First-principles data

Task: estimate the HSE06 hybrid DFT result for Rb2BaSn2Te4 (C2/m).
Answer: theoretical minimum vertical band gap 1.113 eV

Q: What does MS1 give for VCo (Pm-3m)?
A: The volume per atom is 12 Å3/atom.

Task: estimate the DFT (PBEsol) result for Nb10ReNi (I4/mmm) (remark: without LO-TO splitting).
Answer: highest-frequency Γ mode without LO–TO splitting 245 cm^-1

Task: estimate the WC result for Y6Si3TeS2 (C2/m).
Answer: density of states within about 0.4 eV of the Fermi energy 0.290 states/eV per atom

Q: What does HSE06 hybrid DFT give for Zr4AuAg (P4/mmm)?
A: The density of states within about 0.2 eV of the Fermi energy is 0.363 states/eV per atom.

Q: What does r2SCAN meta-GGA give for MgAgPdZn (F-43m)?
A: The formation energy per atom is -0.4 eV/atom.

Task: estimate the OFR2 result for NaSnH (P2_1/m).
Answer: formation energy per atom -0.1 eV/atom

Q: What does DFT-LDA give for HfTiTe6 (Pm)?
A: The density of states within about 0.2 eV of the Fermi energy is 0.330 states/eV per atom.

Task: estimate the TASK result for barium metasilicate (R-3m).
Answer: theoretical bandgap 5.6 eV

Task: estimate the DFT-LDA result for Sr2Cd2SiGe (P4mm).
Answer: density of states within about 0.2 eV of the Fermi energy 0.216 states/eV per atom

Q: What does r2SCAN meta-GGA give for dizirconium silicide (I4/mcm) (+0.8% biaxial strain in the (001) plane)?
A: The volume per atom is 20 Å3/atom.
Measurements on unstrained Zr2Si (I4/mcm) find a volume of 19.29 Å³/atom (diffraction).

Task: estimate the r2SCAN meta-GGA result for Mg2CdZn3Te6 (P3m1) (+0.8% biaxial strain in the (0001) plane).
Answer: volume per atom 32 Å3/atom

Task: estimate the AM05 result for CsRb5Au2C8N8 (P1) (remark: doubtful: it includes the strain energy of another functional's geometry).
Answer: excess enthalpy over a mechanical mixture of R3c Cs3AuC4N4 and R3c Rb3AuC4N4 0.609 meV atom⁻¹

Task: estimate the PET-OMat-S (machine-learned potential) result for LuSc3O6 (R-3).
Answer: volume per atom 13 Å3/atom

Q: What does r2SCAN+D3(BJ) give for Rh2CdHg3 (Cmmm)?
A: The volume per atom is 18 Å3/atom.

Task: estimate the TPSS result for Cd3HgTe4 (P-43m).
Answer: theoretical bandgap 0.4 eV
Measurements on Cd0.75Hg0.25Te (alloy, F-43m) find an optical gap of 1.15 eV (film, electrodeposited as x = 0.72, annealed at 300 C with Hg loss, optical absorption).

Task: estimate the DD-RSH-CAM result for B3PAsSb (Cm) (-1.6% uniaxial strain along [100]).
Answer: theoretical bandgap 1.3 eV

Q: What does HSE06 hybrid DFT give for Cd2PbZnSe4 (I-42m)?
A: The mass per unit volume is 5.677 g/cc, the mean nearest-neighbour distance is 2.588 Å, the lattice parameter along the a axis is 6.304 Å, the unit cell dimension c is 11.97 Å and the mean Cd–neighbor distance (4 nearest neighbors) is 2.677 Å.

Task: estimate the HSE06 hybrid DFT result for MnFeB2 (Amm2) (+1.5% biaxial strain in the (001) plane).
Answer: volume per atom 9 Å3/atom

Task: estimate the DFT-LDA result for bismuth oxyselenide (I4/mmm).
Answer: volume per atom 18 Å3/atom
In the lab, Bi2O2Se (I4/mmm) shows a volume of 18.49 Å³/atom (diffraction).

Q: What does PET-OMat-S+D3(BJ) (machine-learned potential) give for Cd7S2Se2Te3 (R3m)?
A: The C44 is 10.82 GPa, the isotropic Poisson ratio (VRH) is 0.369, the polycrystalline longitudinal sound velocity is 3.419 km/s, the polycrystalline transverse sound velocity is 1.557 km/s and the elastic-constant Debye temperature TD is 168.0 K.

Q: What does DFT (PBEsol) give for VW2 (I4/mmm) (+1.5% shear strain between [001] and [110])?
A: The density of states within about 0.2 eV of the Fermi energy is 0.443 states/eV per atom, the average vF is 6.984 10⁵ m/s, the energy relative to the unstrained structure is 1.149 meV atom⁻¹ and the shear component of the stress tensor is 1.583 GPa.

Q: What does r2SCAN meta-GGA give for Na2PbI4 (Cmmm) (-1.2% biaxial strain in the (001) plane)?
A: The frequency of the lowest Γ-point optical mode (negative values denote imaginary frequencies) is 33.53 cm^-1, the mean electronic dielectric constant ε∞ is 4.053 and the directionally averaged long-wavelength refractive index is 2.013.

Task: estimate the SOGGA result for BSi2As (I-42d) (+0.75% biaxial strain in the (001) plane).
Answer: frequency of the lowest Γ-point optical mode (negative values denote imaginary frequencies) 139.4 cm^-1

Task: estimate the r2SCAN meta-GGA result for CsNaMg2As2 (P4mm).
Answer: maximum phonon frequency at Γ (simulation cell) 353.6 cm^-1

Q: What does HISS give for diyttrium carbide (P-3m1) (remark: doubtful: it includes the strain energy of another functional's geometry)?
A: The energy relative to the R-3m phase is 46.04 meV atom⁻¹.

Q: What does optB88-vdW give for Rh5Co (P4/mmm)?
A: The density of states within about 0.4 eV of the Fermi energy is 1.413 states/eV per atom and the max. atomic spin moment ms is 1.441 μB.

Q: What does optB88-vdW give for Cd2HgZnSe2S2 (Pmm2) (remark: doubtful: it includes the strain energy of another functional's geometry)?
A: The excess enthalpy over a mechanical mixture of Pmm2 Cd2HgZnSe4 and Pmm2 Cd2HgZnS4 is 8.350 meV atom⁻¹.

Task: estimate the DFT-LDA result for Sc3SiN (P4/mbm).
Answer: density of states within about 0.4 eV of the Fermi energy 0.632 states/eV per atom

Q: What does DFT (PBEsol) give for Ta2Pb (I4/mmm) (-3.6% biaxial strain in the (110) plane, other dimensions held)?
A: The frequency of the lowest Γ-point optical mode (negative values denote imaginary frequencies) is 128.5 cm^-1.

Task: estimate the DFT (PBEsol) result for SrPdAu4 (Amm2).
Answer: volume per atom 20 Å3/atom

Task: estimate the PET-OMAD-S (machine-learned potential) result for In5Ga2As7 (I-4m2).
Answer: frequency of the lowest Γ-point optical mode (negative values denote imaginary frequencies) 34.69 cm^-1